Calculations on gallium aluminum arsenide (GaAl$_{2}$As$_{3}$) (space group P3m1) with r²SCAN yield a lattice constant a of 4.013 Å, a lattice constant c of 19.64 Å, a density of 4.224 g/cm³, a mean distance to the nearest neighbour of 2.455 Å, a shortest distance from Ga to its first shell of neighbours of 2.456 Å and a longest distance from Ga to its first shell of neighbours of 2.460 Å.
Calculations on GeSiO4 (space group Cmmm) (on the lattice of SnSiO4) with GW (G0W0@PBE) yield a theoretical smallest direct gap of 2.635 eV.
With revPBE, we obtain for L12 Fe$_{3}$Pt a theoretical band gap of 0.00 eV.
With r²SCAN, we obtain for α-Ta a volume of 18.2 Å³ per atom. Experiment gives it a volume of 18.01 Å³/atom (diffraction).